{"compound": "TiP-type zirconium monoarsenide", "space_group": "P63/mmc", "method": "DFT (PBEsol)", "density [g/cm³]": 6.95, "states at Fermi level [per eV per atom]": 0.31}
{"compound": "HgReO4", "space_group": "R-3", "method": "r²SCAN+rVV10", "energy of formation [eV/atom]": -1.35}
{"compound": "PdSiSr", "space_group": "P213", "method": "isotropic Eliashberg theory in PBEsol", "superconducting temperature by isotropic Eliashberg theory [K]": 0.0}
{"compound": "cubic mercury difluoride", "method": "r²SCAN+D4", "density [g/cm³]": 9.35, "energy above competing phases [meV/atom]": -224}
{"compound": "CsF3Tl", "space_group": "Fm-3m", "method": "the Bethe-Salpeter equation (on r²SCAN's bands)", "total oscillator strength of the first bright exciton [per nm³]": 4.21, "height of the lowest singlet exciton above the lowest triplet [meV]": 435.2, "binding energy of the lowest singlet exciton by the Bethe-Salpeter equation [eV]": 0.962, "height of the first bright exciton above the lowest singlet [meV]": 85}
{"compound": "NaBiO2", "space_group": "C2/c", "method": "DFT (r2SCAN)", "net moment [μB/atom]": 0.00}
{"compound": "monoclinic CaGe2O5", "method": "DFT (r2SCAN)", "volume [Å³/atom]": 11.4, "experimental value": "CaGe2O5 (P1): volume 11.28 Å³/atom (diffraction)"}
{"compound": "Nb2C", "space_group": "P-3m1", "method": "r²SCAN, from the optical spectrum", "plasma energy of the free electrons [eV]": 3.17}
{"compound": "K3SSbSe3", "space_group": "R3c", "method": "DFT (r2SCAN)", "calculated least direct gap [eV]": 2.00}
{"compound": "CrB-type AlHf", "space_group": "Cmcm", "method": "DFT (r2SCAN)", "phonon-limited resistivity at 300 K along the best direction [μΩ cm]": 14.76, "ratio of the highest to the lowest resistivity by direction": 2.79, "phonon-limited resistivity at 77 K by Ziman's formula in r2SCAN [μΩ cm]": 4.54, "rise of the phonon-limited resistivity with temperature at 300 K in r2SCAN [% per K]": 0.36, "Drude lifetime of the electrons at 300 K in r2SCAN [fs]": 8.5, "plasma energy in r2SCAN [eV]": 4.82}
{"compound": "BS (boron monosulfide)", "space_group": "C2/m", "method": "hybrid DFT (HSE06)", "calculated band gap [eV]": 3.51, "experimental value": "BS (rhombohedral (r-BS), R-3m): optical gap 3.1 eV (powder, absorption onset at 400 nm, p-type, UV-vis absorption)"}
{"compound": "Al10O17Si", "space_group": "P63mc", "method": "hybrid DFT (HSE06)", "static permittivity": 6.8}
{"compound": "CCl2Nb2Pb", "space_group": "P-3m1", "method": "r²SCAN+rVV10", "width of the hyperbolic range of photon energy [eV]": 0.96, "chroma C*": 9, "lightness L*": 72, "redness a*": 8, "yellowness b*": -3, "least plasma energy over polarisations [eV]": 0.70}
{"compound": "ILa2Ni2", "space_group": "C2/m", "method": "r²SCAN, harmonic", "lowest optical phonon at Γ (negative if imaginary) by r2SCAN [cm⁻¹]": 22, "highest phonon at Γ without the LO shift by r2SCAN [cm⁻¹]": 229, "lowest phonon among the waves that double the cell (negative if imaginary) by r2SCAN [cm⁻¹]": -10, "most imaginary phonon (negative, or 0 if there is none) by r2SCAN [cm⁻¹]": -10, "top of the phonon spectrum by r2SCAN [cm⁻¹]": 229}
{"compound": "TiGeO3", "space_group": "R-3", "method": "an independent-particle absorption spectrum (r²SCAN, shifted to HSE06's gap)", "birefringence at 589 nm": 0.217, "refractive index at 589 nm": 2.42, "calculated height of the onset of absorption above the band gap [eV]": 0.48}
{"compound": "MoP2Ti", "space_group": "P-6m2", "method": "DFT (r2SCAN)", "volume [Å³/atom]": 14.8}
{"compound": "CPTh2", "space_group": "R-3m", "method": "DFT (r2SCAN)", "volume [Å³/atom]": 22.3}
{"compound": "ilmenite-type calcium metaplumbate", "method": "hybrid DFT (HSE06)", "net moment [μB/atom]": 0.00}
{"compound": "InNaS2", "space_group": "I-42d", "method": "DFT (r2SCAN)", "density [g/cm³]": 3.16, "energy above competing phases [meV/atom]": 36}
{"compound": "Cl6Hg3Se2Zr", "space_group": "P21/c", "method": "r²SCAN+rVV10 with independent particles and HSE06's gap, at 589 nm", "birefringence at 589 nm, if that lies below the direct gap": 0.129, "refractive index at 589 nm, if that lies below the direct gap": 2.30}
{"compound": "Ag2HgPd", "space_group": "P4/mmm", "method": "DFT (PBEsol)", "volume [Å³/atom]": 16.8}
{"compound": "BiKO2", "space_group": "R-3m", "method": "r²SCAN+rVV10", "net moment [μB/atom]": 0.00}
{"compound": "Ba2Bi3CaIn", "space_group": "Cmce", "system": "temperature: 300", "method": "Boltzmann equation in PET-MAD, on a structure that the potential relaxed and DFT didn't", "share of the lattice thermal conductivity that is tunnelling between modes at 300 K by the Boltzmann equation in a learned potential [%]": 21, "share of the heat-carrying phonons' scattering that is by four-phonon collisions at 300 K by the Boltzmann equation in a learned potential [%]": 10, "free path beyond which half of the heat is carried at 300 K by the Boltzmann equation in a learned potential [nm]": 37.2}
{"compound": "La4O15SrTi4(01-13) slab", "space_group": "P321", "method": "DFT (r2SCAN)", "surface energy [J/m2]": 1.11}